First-principles data

formula	space group	case	theory	remark	result	experiment
tetragonal CuAlOSe	P4/nmm	-	HSE06	-	density of states N(E) averaged over approximately E_F ± 0.2 eV 0.108 states/eV per atom	-
orthorhombic NbFeNi intermetallic	Pma2	-	HSE06	doubtful: it includes the strain energy of another functional's geometry	heat of formation 0.0 eV atom⁻¹	-
hexagonal vanadium monoselenide (VSe)	P63/mmc	-2% isotropic strain within the (0001) plane	PET-OMat-S (machine-learned potential)	not the ground state	average volume per atom 17 Å³/atom	unstrained VSe (P63/mmc): volume = 16.59 Å³/atom (diffraction)
trigonal lithium ytterbium silver phosphide LiYbAg2P2	P-3m1	-	LDA	doubtful: differences from other cells or methods may come from unequal k-meshes, smearings or other settings	density of states N(E) averaged over approximately E_F ± 0.2 eV 0.034 states/eV per atom	-
tetragonal divanadium nitride (V2N)	P42/mnm	-	r2SCAN-L	-	average volume per atom 11 Å³/atom	-
tetragonal HfScIr2 intermetallic	P4/mmm	-	PBEsol	-	average volume per atom 17 Å³/atom	-
monoclinic InBNP	C2/m	-	r2SCAN	doubtful: it includes the strain energy of another functional's geometry	heat of formation -0.2 eV atom⁻¹	-
Al2SnGeSb2Te8	Pm	on the lattice of Sc2SnGeSb2Te8	r2SCAN+rVV10	-	⟨d_NN⟩ 2.898 Å; average of the 6 shortest interatomic distances from the Al site 2.909 Å	-
tetragonal magnesium tin oxide MgSn3O4	P4mm	-	HSE06	-	calculated minimum direct band gap 2.388 eV	-
hexagonal iron aluminum germanide Fe3AlGe2	P6/mmm	ferromagnetic	r2SCAN	doubtful	average volume per atom 15 Å³/atom	-
Ba2InO4	I4/mmm	-	SevenNet-l3i5 (machine-learned potential)	without LO-TO splitting	top zone-centre optical mode 530 cm-1	-
orthorhombic Lu2ZnNi2 intermetallic	Immm	-3% strain applied along the [100] axis	r2SCAN	-	distance from lutetium to the furthest atom in its first coordination sphere 3.418 Å; average lateral strain 1.196 %	-
cubic cesium lead fluoride Cs2PbF6	Fm-3m	-	PBEsol	without LO-TO splitting	top zone-centre optical mode 490 cm-1	-
monoclinic Pb4Cd2Se3Te3	Cm	external pressure of 1.5 GPa	PBEsol	doubtful: the gap is so narrow that the bands may be inverted	hole effective mass (harmonic mean over directions) 0.190 mₑ	-
rhombohedral Mg2RhAl3 intermetallic	R-3m	-	r2SCAN+SOC	-	heat of formation -0.5 eV atom⁻¹	-
rhombohedral Cd5Hg3Se6Te2	R3m	-	PET-MAD-S 1.6 (machine-learned potential)	without LO-TO splitting	top zone-centre optical mode 186 cm-1	-